formula  space group  case  theory  remark  result  measured
tetragonal Au6AgIn2 intermetallic  P42/mnm, no. 136  (100) surface plane, film 8.9 angstroms in thickness  vdW-DF-cx  -  density of states within about 0.2 eV of the Fermi level 0.327 states/eV per atom  -
tetragonal silver zinc aluminum selenide (AgZn2AlSe4)  I-42m, no. 121  Ga_Al, substituted fraction x = 1/5  PBEsol  -  substitution energy 0.64 eV  -
orthorhombic Y2Pt10AlGa3 intermetallic  Amm2, no. 38  -  SOGGA11  -  density of states within about 0.4 eV of the Fermi level 0.245 states/eV per atom  -
tetragonal CrAl4 intermetallic  I4/m, no. 87  -  r²SCAN  doubtful: it relaxed to a cell whose proportions differ from the given one's by over 8%  bulk modulus 87 GPa  -
orthorhombic Pt5Cu2Ga intermetallic  Pbam, no. 55  (100) surface plane, film 13.4 angstroms in thickness  HSE06  -  density of states within about 0.2 eV of the Fermi level 0.427 states/eV per atom  -
orthorhombic strontium copper oxide (Sr2CuO3)  Immm, no. 71  Sb_Cu, substituted fraction x = 1/5  HSE06  doubtful: it includes the strain energy of another functional's geometry  substitution energy -0.26 eV  -
orthorhombic TiMg2SiN4  Pmn21, no. 31  -  revTPSS  -  volume 11.6 Å³ per atom  -
YNbN2  P63/mmc  -  PBEsol  -  density of states within about 0.4 eV of the Fermi level 0.035 states/eV per atom  -
BeCu  Pm-3m  (110) surface, 3.8 Å film  HSE06  -  calculated band gap 0.00 eV  -
In2Al5Sb7  Imm2  Si substituting for Sb (site 1 of 4), 1 in 14  r²SCAN  -  calculated widest gap near the Fermi level 1.073 eV; calculated gap between filled and empty levels 0.000 eV  -
tetragonal lanthanum cobalt palladium antimonide (LaCoPdSb2)  P4/nmm, no. 129  (110) surface plane, film 9.0 angstroms in thickness  r²SCAN  -  density of states within about 0.2 eV of the Fermi level 0.631 states/eV per atom  -
cubic lanthanum copper oxide (LaCu7O12)  Im-3, no. 204  Pt_Cu (6-fold site), substituted fraction x = 1/14  MACE-MPA-0 (machine-learned potential)  -  substitution energy -0.53 eV  -
monoclinic lanthanum indium oxide (La3InO3)  C2/m, no. 12  v_O (q = 0) (site 3 of 3), vs. pure elements, 28 atoms/cell  HSE06  doubtful: it includes the strain energy of another functional's geometry  formation energy 6.25 eV  -
tetragonal NbNiAl2 intermetallic  P4/mmm, no. 123  (110) surface plane, film 6.0 angstroms in thickness  HSE06  -  work function 4.56 eV  -
monoclinic iron tantalum telluride (FeTaTe3)  P21/m, no. 11  2D form, number of layers: 1  LDA  doubtful  spin polarisation near the Fermi level 19.46 %  -
tetragonal CoPd2 intermetallic  I4/mmm, no. 139  -  r²SCAN+rVV10  -  density of states within about 0.2 eV of the Fermi level 0.702 states/eV per atom; mean Fermi velocity 4.611 10⁵ m/s; spin polarisation near the Fermi level -61.15 %; largest spin moment on one atom 2.247 μB  -
orthorhombic WMoRu4Ir2 intermetallic  Amm2, no. 38  Ru_Ir (q = 0), vs. pure elements, 32 atoms/cell  HSE06  doubtful: it includes the strain energy of another functional's geometry  formation energy 0.70 eV  -
tetragonal Zn2Cd2SeTe3  P-4m2, no. 115  Bi_Te (next to 4 Cd), substituted fraction x = 1/12  sX-LDA  -  calculated gap between filled and empty levels 0.000 eV; largest spin moment on one atom 0.347 μB  -
trigonal Ir2Rh7 intermetallic  P-31m, no. 162  Ni_Ir, substituted fraction x = 1/6  HSE06  -  density of states within about 0.4 eV of the Fermi level 0.945 states/eV per atom  -
trigonal Ti2HfSiC4  P3m1, no. 156  -  PBEsol  -  electron effective mass 0.60 electron masses  -
orthorhombic TaCo5 intermetallic  Cmmm, no. 65  (100) surface plane, film 7.1 angstroms in thickness  PBEsol  -  magnetic moment 0.89 μB per atom  -
rhombohedral ordered ScTe0.5Se0.5  R-3m, no. 166  Se_i (q = 0), vs. pure elements, 28 atoms/cell  PET-MAD-S 1.6 (machine-learned potential)  -  formation energy 2.12 eV  -
monoclinic Ga5P2As2Sb  C2, no. 5  Si_Ga (next to 2 As and 2 P), substituted fraction x = 1/15  LDA  doubtful: it includes the strain energy of another functional's geometry  substitution energy 1.35 eV  -
orthorhombic Ag5Cu4 intermetallic  Fmm2, no. 42  (010) surface plane, film 11.8 angstroms in thickness  HSE06  doubtful: it includes the strain energy of another functional's geometry  surface energy 0.92 J/m²  -
monoclinic V7W2Mo2 intermetallic  C2/m, no. 12  (001) surface plane, film 5.7 angstroms in thickness  PBEsol  -  surface energy 3.27 J/m²  -
PtN2  Pa-3  -  HSE06  -  calculated widest gap near the Fermi level 2.453 eV; calculated gap between filled and empty levels 2.453 eV  -
rhombohedral magnesium scandium niobium oxide (Mg2ScNbO6)  R3, no. 146  -  PBEsol  -  calculated widest gap near the Fermi level 3.828 eV; calculated gap between filled and empty levels 3.828 eV  -
hexagonal lanthanum nickel silicide (LaNi6Si4)  P-6m2, no. 187  Bi_Si (9-fold site), substituted fraction x = 1/12  r²SCAN+rVV10  -  density of states within about 0.4 eV of the Fermi level 0.555 states/eV per atom  -
Rb2NiBr5  I4mm  (100) surface, 7.4 Å film  r²SCAN+rVV10  doubtful: it includes the strain energy of another functional's geometry  surface energy 0.19 J/m²  -
hexagonal Sc3Cu2Zn3 intermetallic  P-62m, no. 189  v_Zn (q = 0), vs. pure elements, 24 atoms/cell  LDA  doubtful: it includes the strain energy of another functional's geometry  formation energy 1.62 eV  -
r-BN  R3m  -  HSE06  -  calculated widest gap near the Fermi level 5.405 eV; calculated gap between filled and empty levels 5.405 eV  optical gap = 5.95 eV (3-layer polytype, 8 K, micro-photoluminescence)
orthorhombic SrZn2Al5 intermetallic  Immm, no. 71  -  MACE-MPA-0 (machine-learned potential)  -  formation energy -0.16 eV per atom  -